First-principles data

crystal  symmetry  system  functional  remark  result  measured
PtMoSe3Te  P3m1  -  DFT-LDA  -  DOS within ~0.4 eV of EF 0.337 states/eV per atom  -
orthorhombic NbW₃S₈  Imm2, No. 44  -1% biaxial strain in the (010) plane  r²SCAN+D3(BJ)  -  DOS within ~0.4 eV of EF 0.251 states/eV per atom; total energy per atom referenced to zero strain 3.567 meV/atom; average in-plane normal stress (+ tensile, − compressive) -3.058 GPa  -
monoclinic PdNi₅Al₆  C2/m, No. 12  -0.75% biaxial strain in the (010) plane  DFT (PBE)  -  DOS within ~0.4 eV of EF 0.409 states/eV per atom  -
ScB2As3  Cmc21  at 16 GPa  DFT (PBE)  -  DOS within ~0.4 eV of EF 0.283 states/eV per atom  -
In3Ga3N4As2  P3m1  +1.5% uniaxial strain along [0001]  DFT (PBE)  -  DOS within ~0.4 eV of EF 0.179 states/eV per atom  -
orthorhombic TiNiSi  Pnma  -  r²SCAN+rVV10  -  DOS within ~0.4 eV of EF 0.468 states/eV per atom  -
trigonal Mn₃Co₆Ga₂Sn  P3̄m1, No. 164  on the lattice of Mn3Co6Ga2Ge  DFT-LDA  -  DOS within ~0.4 eV of EF 0.596 states/eV per atom; maximum spin magnetic moment on a single atom 2.633 μ_B  -
trigonal Sb₄TeSe  P3̄m1, No. 164  -  DFT (PBEsol)  doubtful  DOS within ~0.4 eV of EF 0.444 states/eV per atom  -
orthorhombic Pt₂Ge  Pnma, No. 62  on the lattice of Co2Ge  PW91  -  DOS within ~0.4 eV of EF 0.316 states/eV per atom  -
Ni3O4  Fd-3m  -  DFT (PBE)  -  DOS within ~0.4 eV of EF 0.705 states/eV per atom; maximum spin magnetic moment on a single atom 0.378 μ_B  -
Na8InHg3Pb4  P-6m2  -  PBEsol+D3(BJ)  -  DOS within ~0.4 eV of EF 0.302 states/eV per atom  -
hexagonal InP₂N₃  P6/mmm, No. 191  -  rev-vdW-DF2  -  DOS within ~0.4 eV of EF 0.220 states/eV per atom  -
AuAg2Cu2In7  P2  at 2 GPa  r2SCAN meta-GGA  -  DOS within ~0.4 eV of EF 0.342 states/eV per atom  -
orthorhombic platinum silicide  Pnma, No. 62  -  WC  -  DOS within ~0.4 eV of EF 0.255 states/eV per atom  -
ZrTaNbN3  C2/c  -  DFT (PBE)  doubtful: the cells may differ in a second way, such as a distortion that only some of them made, so their differences needn't come from the stated change  DOS within ~0.4 eV of EF 0.346 states/eV per atom; relative energy vs. Imm2 ordering -14.34 meV/atom  -
ScRh6C2S2  Pm  +3% biaxial strain in the (100) plane, other dimensions held  DFT (PBEsol)  -  DOS within ~0.4 eV of EF 0.612 states/eV per atom; total energy per atom referenced to zero strain 22.48 meV/atom; average in-plane normal stress (+ tensile, − compressive) 8.408 GPa  -
rhombohedral MoSi₇C₈  R3m, No. 160  -  DFT (PBE)  -  DOS within ~0.4 eV of EF 0.144 states/eV per atom  -
orthorhombic Nb₂MoReS₈  Pmm2, No. 25  -0.8% uniaxial strain along [100]  PBE+D3(BJ)  -  DOS within ~0.4 eV of EF 0.247 states/eV per atom; total energy per atom referenced to zero strain 0.811 meV/atom; σ (uniaxial, tension positive) -1.667 GPa  -
monoclinic CrTiCN  Pm, No. 6  -  optB86b-vdW  -  DOS within ~0.4 eV of EF 0.379 states/eV per atom; maximum spin magnetic moment on a single atom 1.949 μ_B  -
Hf4Pb4C5Ge3  P3m1  -  vdW-DF-C09  -  DOS within ~0.4 eV of EF 0.421 states/eV per atom  -
tetragonal In₂MnPbTe₄  I4̄2m, No. 121  -  DFT (PBEsol)  -  DOS within ~0.4 eV of EF 0.459 states/eV per atom; maximum spin magnetic moment on a single atom 4.015 μ_B  -
V4AlTe8  F-43m  -  WC  doubtful  DOS within ~0.4 eV of EF 0.473 states/eV per atom; spin polarisation near the Fermi level 48.59 %  -
orthorhombic WMoP₂I₂  Pmc2₁, No. 26  -4.5% biaxial strain in the (010) plane  DFT-LDA  -  DOS within ~0.4 eV of EF 0.586 states/eV per atom  -
Ge3Si5C4  P3m1  at 4.5 GPa  DFT (PBE)  doubtful: the k-mesh, or the interpolation on it, may be too coarse  DOS within ~0.4 eV of EF 0.289 states/eV per atom  -
HfNbTi2O8  P422  -  DFT (PBEsol)  doubtful  DOS within ~0.4 eV of EF 0.320 states/eV per atom; spin polarisation near the Fermi level 63.81 %  -
CaCl2-type VO2  Pnnm  -  PBE+D2  -  DOS within ~0.4 eV of EF 0.545 states/eV per atom; spin polarisation near the Fermi level 85.68 %; maximum spin magnetic moment on a single atom 0.841 μ_B  -
MgMn6Sn6  P6/mmm  +2% biaxial strain in the (0001) plane, other dimensions held  DFT (PBEsol)  -  DOS within ~0.4 eV of EF 0.626 states/eV per atom; spin polarisation near the Fermi level -29.81 %; maximum spin magnetic moment on a single atom 2.354 μ_B; total energy per atom referenced to zero strain 11.26 meV/atom; average in-plane normal stress (+ tensile, − compressive) 5.231 GPa  unstrained MgMn6Sn6 (P6/mmm): ordered moment = 2.32 μB (powder, for Mn, 2 K, neutron diffraction)
monoclinic W₄Hf₃Si₅  Cm, No. 8  +1.5% biaxial strain in the (001) plane  optB88-vdW  -  DOS within ~0.4 eV of EF 0.518 states/eV per atom; total energy per atom referenced to zero strain 5.795 meV/atom; average in-plane normal stress (+ tensile, − compressive) 3.619 GPa  -
Hf3Zr5Si8  Pm  on the lattice of Hf3Ti5Si8  DFT (PBE)  -  DOS within ~0.4 eV of EF 0.265 states/eV per atom  -
C14 ScFe2  P63/mmc  -  DFT-LDA  -  DOS within ~0.4 eV of EF 0.902 states/eV per atom; spin polarisation near the Fermi level 1.91 %; maximum spin magnetic moment on a single atom 1.641 μ_B  -
scheelite-type potassium perruthenate  -  +3% biaxial strain in the (110) plane  DFT (PBE)  doubtful: the average over energy may be far from the value at the Fermi level itself, and can even change the other way  DOS within ~0.4 eV of EF 0.542 states/eV per atom; spin polarisation near the Fermi level 55.37 %  -
tetragonal HfSn₃Se₈  I4̄2m, No. 121  -  DFT (PBEsol)  -  DOS within ~0.4 eV of EF 0.282 states/eV per atom  -